{"compound": "Ba₃FeSn₂O₉", "space_group": "P-3m1, trigonal", "system": "under uniaxial strain of -1.6% in the [11-20] direction", "method": "HSE06", "magnetic moment [μB/atom]": 0.3}
{"compound": "MnGeO₂", "space_group": "Cmc2₁, orthorhombic", "method": "LDA+U", "magnetic moment [μB/atom]": 0.0}
{"compound": "UPt2In", "space_group": "I4/mmm", "system": "+2% biaxial strain in the (001) plane", "method": "r2SCAN", "magnetic moment [μB/atom]": 0.0}
{"compound": "TiCr₂AlC₂", "space_group": "P6₃/mmc, hexagonal", "method": "TASK", "magnetic moment [μB/atom]": 0.6}
{"compound": "PuSb", "space_group": "P4/mmm", "method": "HSE06", "magnetic moment [μB/atom]": 2.8, "experiment": "PuSb (Fm-3m): net moment = 0.335 μB/atom (by magnetisation measurements)"}
{"compound": "ZrTiMoCo", "space_group": "P4mm", "method": "TASK", "magnetic moment [μB/atom]": 0.2}
{"compound": "USn₃", "space_group": "P4/mmm, tetragonal", "system": "biaxial ε∥ = +4.5%, (110) plane", "method": "MGGAC", "magnetic moment [μB/atom]": 0.0}
{"compound": "cubic PbVO₃", "method": "SCAN", "magnetic moment [μB/atom]": 0.2}
{"compound": "Cr₄AgZnO₈", "space_group": "F-43m, cubic", "method": "PBEsol", "magnetic moment [μB/atom]": 0.8}
{"compound": "Mg₂GdAu", "space_group": "I4/mmm, tetragonal", "method": "HSEsol", "magnetic moment [μB/atom]": 0.0}
{"compound": "ZnMn₂TiO₆", "space_group": "R3, rhombohedral", "system": "biaxial ε∥ = +1.5%, (0001) plane", "method": "HSE06", "magnetic moment [μB/atom]": 0.2}
{"compound": "Co6Pd5Ni", "space_group": "Immm", "method": "PBEsol", "remark": "doubtful: it relaxed to a cell whose proportions differ from the given one's by over 8%", "magnetic moment [μB/atom]": 1.1}
{"compound": "Pt2Ni3", "space_group": "I4/mmm", "system": "on the lattice of Pt2Ag3", "method": "HSEsol", "magnetic moment [μB/atom]": 0.9}
{"compound": "PbCrF₆", "space_group": "R-3, rhombohedral", "method": "MS-B86bl", "magnetic moment [μB/atom]": 0.2}
{"compound": "Mg₂ScNi₉", "space_group": "R-3m, rhombohedral", "system": "biaxial ε∥ = +2%, (0001) plane", "method": "GAM", "magnetic moment [μB/atom]": 0.2}
{"compound": "Cs2MnF6", "space_group": "P-3m1", "system": "+2% biaxial strain in the (0001) plane, other dimensions held", "method": "HSE06", "magnetic moment [μB/atom]": 0.3}